DFT results

r2SCAN meta-GGA gives the point defect Pt_Pd (next to 6 Cu and 8 Pd) in Pd-Cu-Ga compound Pd₇Cu₄Ga (No. 164) (1 of 21 replaced) a lattice constant a of 4.267 Å, a c-axis lattice parameter of 10.45 Å, an avg. dopant–NN distance (14 neighbors) of 2.784 Å and a relative change in volume per atom of 0.044 %.
DFT (PBEsol) gives the V-Fe-Pt compound VFe₂Pt₉ (No. 123) a lattice constant a of 3.863 Å, a c-axis lattice parameter of 11.58 Å, a theoretical density of 18.43 g/cc, an avg. NN distance rNN of 2.718 Å and an average distance d_avg from V to the 12 nearest atoms of 2.722 Å.
r2SCAN meta-GGA predicts that HfCuAl2 (P4/mmm) has a lattice constant a of 4.006 Å and a c-axis lattice parameter of 3.947 Å.
r²SCAN+rVV10 predicts that In substituting for Pb in Pb2Bi2Se5 (P-3m1) (1 in 8) has a lattice constant a of 4.222 Å, a c-axis lattice parameter of 16.79 Å, an avg. dopant–NN distance (6 neighbors) of 2.934 Å and a relative change in volume per atom of -0.745 %.
r2SCAN meta-GGA gives Ca3YHf2As6 (C2/m) a lattice constant a of 6.940 Å, a b of 12.04 Å and a c-axis lattice parameter of 7.199 Å.
DFT (PBEsol) predicts that Si substituting for Fe in hcp Fe (P63/mmc) (1 in 36) (remark: doubtful) has a lattice constant a of 2.432 Å, a c-axis lattice parameter of 3.872 Å, an avg. dopant–NN distance (12 neighbors) of 2.442 Å and a relative change in volume per atom of 1.094 %.
r2SCAN meta-GGA gives the point defect W_Nb in VNbO₄ (vanadium niobium oxide) (No. 51) (1 of 4 replaced) a lattice constant a of 3.940 Å, a b of 6.248 Å, a c-axis lattice parameter of 8.686 Å, an avg. dopant–NN distance (5 neighbors) of 1.928 Å and a relative change in volume per atom of -0.384 %.
Measurements on UPd2Ge2 (I4/mmm) find a = 4.2, c = 10.23 Å (ThCr2Si2 type). DFT (PBEsol) predicts that UPd2Ge2 (I4/mmm) (remark: not the ground state) has a lattice constant a of 4.097 Å, a c-axis lattice parameter of 10.46 Å, a theoretical density of 11.28 g/cc, an avg. NN distance rNN of 2.579 Å and a shortest interatomic distance of 2.389 Å.
r2SCAN meta-GGA gives the Nb-Pd-Zn compound NbPd₆Zn (No. 123) a lattice constant a of 3.927 Å and a c-axis lattice parameter of 7.733 Å.
r2SCAN meta-GGA predicts that In7PAs4Sb2 (R3m) has a lattice constant a of 4.388 Å and a c-axis lattice parameter of 75.44 Å.
HSE06 hybrid DFT gives KLiCd₃O₄ (potassium lithium cadmium oxide) (No. 8) a lattice constant a of 11.85 Å, a b of 3.615 Å, a c-axis lattice parameter of 8.636 Å and a conventional unit cell angle β of 132.5 deg.
r2SCAN meta-GGA predicts that Sr₂NiSi₃ (strontium nickel silicide) (No. 25) has a lattice constant a of 3.949 Å, a b of 4.719 Å and a c-axis lattice parameter of 7.136 Å.
r2SCAN meta-GGA predicts that the point defect Mg_In (site 1 of 2) in In₂GaAl₃P₆ (indium gallium aluminum phosphide) (No. 5) (1 of 6 replaced) has a lattice constant a of 5.573 Å, a b of 17.04 Å, a c-axis lattice parameter of 5.569 Å, an avg. dopant–NN distance (4 neighbors) of 2.507 Å and a relative change in volume per atom of -0.333 %.
r2SCAN meta-GGA gives the Rh-Cu-Al compound Rh₁₄CuAl (No. 123) a lattice constant a of 5.365 Å and a c-axis lattice parameter of 7.569 Å.
r2SCAN meta-GGA gives the point defect Ge_P in CsGaP (cesium gallium phosphide) (No. 71) (1 of 10 replaced) a lattice constant a of 3.890 Å, a b of 9.576 Å, a c-axis lattice parameter of 10.78 Å, an avg. dopant–NN distance (2 neighbors) of 2.365 Å and a relative change in volume per atom of 1.045 %.
r2SCAN meta-GGA gives Nb substituting for Ge in diamond-cubic Ge (Fd-3m) (1 in 32) a lattice constant a of 5.698 Å, an avg. dopant–NN distance (4 neighbors) of 2.538 Å and a relative change in volume per atom of 1.236 %.
In the lab, Y2Co12P7 (P-6) shows a = 9.055 Å (powder X-ray diffraction). r2SCAN meta-GGA predicts that Y₂Co₁₂P₇ (yttrium cobalt phosphide) (No. 174) has a lattice constant a of 8.903 Å and a c-axis lattice parameter of 3.633 Å.
As measured, Li2S (Fm-3m) has a density of 1.66 g/cm³ (given as specific gravity). HSE06 hybrid DFT predicts that anticotunnite Li₂S has a lattice constant a of 6.261 Å, a b of 3.786 Å, a c-axis lattice parameter of 7.199 Å, a theoretical density of 1.788 g/cc, an avg. NN distance rNN of 2.414 Å and a shortest interatomic distance of 2.392 Å.
r2SCAN meta-GGA gives RuAsP (No. 10) a lattice constant a of 5.278 Å, a b of 2.952 Å and a c-axis lattice parameter of 6.059 Å.
r2SCAN meta-GGA gives Mg3Zn2 (C2/m) a lattice constant a of 8.949 Å, a b of 5.518 Å and a c-axis lattice parameter of 4.444 Å.
In experiments on CrFeCoGe (F-43m), a = 5.77 Å (295 K, X-ray diffraction). DFT (PBEsol) gives LiMgPdSn-type CrFeCoGe a lattice constant a of 5.637 Å, a theoretical density of 8.876 g/cc, an avg. NN distance rNN of 2.441 Å and a shortest interatomic distance of 2.441 Å.
r2SCAN meta-GGA predicts that the point defect Be_Mg in Rb-Na-Mg-Bi compound RbNaMg₂Bi₂ (No. 99) (1 of 8 replaced) has a lattice constant a of 4.766 Å, a c-axis lattice parameter of 8.783 Å, an avg. dopant–NN distance (4 neighbors) of 2.818 Å and a relative change in volume per atom of -1.777 %.
r2SCAN meta-GGA gives the point defect O_N (site 2 of 2) in CdSiN₂ (No. 33) (1 of 16 replaced) a lattice constant a of 5.372 Å, a b of 6.763 Å, a c-axis lattice parameter of 5.274 Å, an avg. dopant–NN distance (2 neighbors) of 1.739 Å and a relative change in volume per atom of 1.050 %.
r2SCAN meta-GGA gives the point defect La_Y in YCuP (yttrium copper phosphide) (No. 109) (1 of 10 replaced) a lattice constant a of 3.948 Å, a c-axis lattice parameter of 13.69 Å, an avg. dopant–NN distance (12 neighbors) of 3.062 Å and a relative change in volume per atom of 1.505 %.